Computed values

Within PBEsol, YbPd₂Pb₂ (I4/mmm, no. 139) (P = 1.5 GPa) (remark: 4f levels left out) is found to have a calculated band gap of 0.00 eV.
In experiments on Li2SrNb2O7 (I4/mmm), a = 3.958, c = 18.011 Å (diffraction). Li₂SrNb₂O₇ (I4/mmm, no. 139) was studied in PBEsol, where its lattice constant a equals 3.947 Å, its lattice constant c equals 17.99 Å, its density equals 4.732 g/cm³, its mean distance to the nearest neighbour equals 2.026 Å, its shortest distance from Sr to its first shell of neighbours equals 2.734 Å and its longest distance from Sr to its first shell of neighbours equals 2.791 Å.
Within PW91, CaTeO4 (P6222) is found to have a hole mass (harmonic mean over directions) of 3.759 m_e.
CdTe₅ (Pmna, no. 53) was studied in PBE+D4, where its volume equals 31.7 Å³ per atom.